Simulation summary

compound & space group & case & theory & result & measured \\
\hline
orthorhombic Ge$_7$Si$_3$ & Imm2 & - & PBEsol & a-axis lattice constant 3.968 Å; unit cell dimension b 19.81 Å; unit-cell edge length c 5.603 Å; ρ$_{calc}$ 4.468 g/cm³; average nearest-neighbor distance 2.403 Å; mean Si–neighbor distance (4 nearest neighbors) 2.395 Å & - \\
orthorhombic MoSe$_4$Ti & Pmma & - & PBE+D3(BJ) & a-axis lattice constant 12.42 Å; unit cell dimension b 3.329 Å; unit-cell edge length c 5.861 Å; ρ$_{calc}$ 6.298 g/cm³; average nearest-neighbor distance 2.529 Å; average interlayer spacing 6.211 Å & - \\
orthorhombic O$_4$SiZr & Imm2 & Sb dopant on a Zr site (Sb$_{Zr}$), under -1.5% of biaxial strain in the (110) plane (on the ordered crystal's own axes), 25% Sb & PBEsol & a-axis lattice constant 5.742 Å; unit cell dimension b 5.874 Å; unit-cell edge length c 8.120 Å; mean distance between the dopant and its 4 nearest neighbours 1.965 Å; ΔV/V (per-atom volumes) -1.207 % & - \\
monoclinic GeHfO$_4$ & C2/c & Sb dopant on a Hf site (Sb$_{Hf}$), 1 in 4 & PBE & a-axis lattice constant 6.953 Å; unit cell dimension b 10.75 Å; unit-cell edge length c 4.918 Å; mean distance between the dopant and its 8 nearest neighbours 2.278 Å; ΔV/V (per-atom volumes) 1.966 % & - \\
trigonal MgS$_3$Zn$_2$ & P3m1 & under +1% of biaxial strain in the (0001) plane ({111} on the underlying cubic axes) & LDA & a-axis lattice constant 3.838 Å; unit-cell edge length c 9.346 Å & - \\
trigonal Ge$_5$Si$_3$ & P3m1 & Bi dopant on a Ge site (Bi$_{Ge}$) (site 4 of 5), 1 in 45 & PBE & a-axis lattice constant 3.994 Å; unit-cell edge length c 13.11 Å; mean distance between the dopant and its 4 nearest neighbours 2.698 Å; ΔV/V (per-atom volumes) 1.269 % & - \\
hexagonal CW & P6$_3$mc & - & PBE & a-axis lattice constant 3.124 Å; unit-cell edge length c 5.998 Å; ρ$_{calc}$ 12.83 g/cm³; average nearest-neighbor distance 1.985 Å; shortest nearest-neighbor distance 1.985 Å & CW (P-6m2): density = 15.6 g/cm³ (298 K) \\
monoclinic AlN$_5$Sc$_4$ & C2/m & - & PBE & a-axis lattice constant 10.39 Å; unit cell dimension b 3.136 Å; unit-cell edge length c 7.682 Å; ρ$_{calc}$ 4.207 g/cm³; average nearest-neighbor distance 2.188 Å; conventional unit cell angle β 119.1 degrees & - \\
orthorhombic PtRu$_2$ & Immm & - & PBE & a-axis lattice constant 2.725 Å; unit cell dimension b 3.820 Å; unit-cell edge length c 8.271 Å; ρ$_{calc}$ 15.32 g/cm³; average nearest-neighbor distance 2.659 Å; shortest nearest-neighbor distance 2.648 Å & - \\
orthorhombic Hf$_2$O$_8$TiV & Cmm2 & - & PBEsol & a-axis lattice constant 6.617 Å; unit cell dimension b 6.635 Å; unit-cell edge length c 6.109 Å & - \\
trigonal CdMg$_2$Se$_6$Zn$_3$ & P3m1 & - & PBEsol & a-axis lattice constant 4.097 Å; unit-cell edge length c 20.28 Å & - \\
hexagonal CSi & P$\bar{6}$m2 & - & r2SCAN+rVV10 & a-axis lattice constant 3.079 Å; unit-cell edge length c 6.828 Å; ρ$_{calc}$ 2.376 g/cm³; average nearest-neighbor distance 1.778 Å; average interlayer spacing 3.414 Å & CSi (phase not stated): density = 3.16 g/cm³ (ceramic, 293 K, sintered) \\
tetragonal HfN$_2$OTi$_2$ & I4mm & - & PBEsol & a-axis lattice constant 3.069 Å; unit-cell edge length c 12.99 Å; ρ$_{calc}$ 8.642 g/cm³; average nearest-neighbor distance 2.094 Å; shortest nearest-neighbor distance 1.995 Å & - \\
tetragonal Al$_4$CuZn & I422 & - & PBE & a-axis lattice constant 6.178 Å; unit-cell edge length c 4.933 Å & - \\
trigonal AlGa$_3$N$_4$ & P3m1 & Mg dopant on an Al site (Mg$_{Al}$), 1 in 4 & PBEsol & a-axis lattice constant 3.180 Å; unit-cell edge length c 10.32 Å; mean distance between the dopant and its 4 nearest neighbours 2.035 Å; ΔV/V (per-atom volumes) 1.302 % & - \\
monoclinic MoTe$_4$W & P2$_1$/m & Sb dopant on a W site (Sb$_{W}$), 1 in 4 & rVV10 & a-axis lattice constant 6.471 Å; unit cell dimension b 3.624 Å; unit-cell edge length c 14.32 Å; mean distance between the dopant and its 8 nearest neighbours 3.025 Å; ΔV/V (per-atom volumes) 3.321 % & - \\
rhombohedral AlN$_4$ScY$_2$ & R3m & - & PBE & a-axis lattice constant 3.279 Å; unit-cell edge length c 63.70 Å & - \\
Pb2SeTe & R-3m & - & PBEsol & a-axis lattice constant 4.435 Å; unit-cell edge length c 21.71 Å; ρ$_{calc}$ 8.365 g/cm³; average nearest-neighbor distance 3.102 Å; shortest nearest-neighbor distance 3.067 Å & - \\
trigonal MoS$_4$Te$_4$W$_3$ & P3m1 & Bi dopant on a Te site (Bi$_{Te}$) (site 4 of 4), 8.33% Bi & rev-vdW-DF2 & a-axis lattice constant 3.347 Å; unit-cell edge length c 26.43 Å; mean distance between the dopant and its 3 nearest neighbours 2.890 Å; ΔV/V (per-atom volumes) -0.049 % & - \\
tetragonal LaVO4 & I41/amd & - & r2SCAN & a-axis lattice constant 7.462 Å; unit-cell edge length c 6.550 Å; ρ$_{calc}$ 4.623 g/cm³; average nearest-neighbor distance 1.841 Å; shortest nearest-neighbor distance 1.716 Å & a = 7.458, c = 6.542 Å (X-ray diffraction) \\
orthorhombic Rh & Cmcm & - & PBE & a-axis lattice constant 2.722 Å; unit cell dimension b 4.717 Å; unit-cell edge length c 4.389 Å; ρ$_{calc}$ 12.13 g/cm³; average nearest-neighbor distance 2.699 Å; mean Rh–neighbor distance (12 nearest neighbors) 2.711 Å & Rh (Fm-3m): density = 12.41 g/cm³ (at STP) \\
rhombohedral LaO$_6$RuSc$_2$ & R3 & N dopant on an O site (N$_{O}$) (3-fold site), 1 in 24 & PBEsol & a-axis lattice constant 5.447 Å; unit-cell edge length c 14.45 Å; mean distance between the dopant and its 3 nearest neighbours 2.063 Å; ΔV/V (per-atom volumes) 0.134 % & - \\
GeO2 & Cmmm & under +0.75% of biaxial strain in the (110) plane & PBE & a-axis lattice constant 6.332 Å; unit cell dimension b 6.396 Å; unit-cell edge length c 2.928 Å & - \\
Mg2SnSiN4 & I-4 & Ge substituting for Si, 1 in 4 & LDA & a-axis lattice constant 4.683 Å; unit-cell edge length c 8.818 Å; mean distance between the dopant and its 4 nearest neighbours 1.856 Å; ΔV/V (per-atom volumes) 1.251 % & - \\
tetragonal Ge$_2$W & I4/mmm & Al dopant on a Ge site (Al$_{Ge}$), 1 in 18 & r2SCAN & a-axis lattice constant 3.320 Å; unit-cell edge length c 8.188 Å; mean distance between the dopant and its 10 nearest neighbours 2.718 Å; ΔV/V (per-atom volumes) -0.181 % & - \\
orthorhombic HgSSeZn & Pmm2 & Cl dopant on a Se site (Cl$_{Se}$), under +3% of biaxial strain in the (001) plane ({001} on the underlying tetragonal axes), 25% Cl & PBEsol & a-axis lattice constant 4.137 Å; unit cell dimension b 4.195 Å; unit-cell edge length c 5.713 Å; mean distance between the dopant and its 4 nearest neighbours 2.745 Å; ΔV/V (per-atom volumes) 2.456 % & - \\
tetragonal SnTe & I4/mmm & under +1% of biaxial strain in the (001) plane & PBEsol & a-axis lattice constant 4.485 Å; unit-cell edge length c 6.270 Å & - \\
cubic PdTe$_2$ & Pa$\bar{3}$ & - & rev-vdW-DF2 & a-axis lattice constant 6.650 Å & - \\
tetragonal AlGa$_2$N$_3$ & I$\bar{4}$m2 & Si dopant on an Al site (Si$_{Al}$), 1 in 5 & PBEsol & a-axis lattice constant 3.154 Å; unit-cell edge length c 13.35 Å; mean distance between the dopant and its 4 nearest neighbours 1.784 Å; ΔV/V (per-atom volumes) 0.031 % & - \\
LaCuOSe & P4/nmm & - & PBE & a-axis lattice constant 4.074 Å; unit-cell edge length c 8.855 Å & a = 4.067, c = 8.797 Å (powder, X-ray diffraction) \\
hexagonal Fe$_3$Sn & P6$_3$/mmc & Al dopant on a Sn site (Al$_{Sn}$), 1 in 6 & PBEsol & a-axis lattice constant 5.303 Å; unit-cell edge length c 4.239 Å; mean distance between the dopant and its 12 nearest neighbours 2.623 Å; ΔV/V (per-atom volumes) -2.090 % & - \\
α-F$_2$Pb & - & - & PBEsol & a-axis lattice constant 6.394 Å; unit cell dimension b 3.857 Å; unit-cell edge length c 7.651 Å; ρ$_{calc}$ 8.631 g/cm³; average nearest-neighbor distance 2.415 Å; shortest nearest-neighbor distance 2.402 Å & a = 6.447, b = 3.902, c = 7.651 Å (cotunnite (alpha), powder, 300 K, Pnma setting, x-ray diffraction, on the paper's own axes), density = 8.24 g/cm³ (α, orthorhombic) \\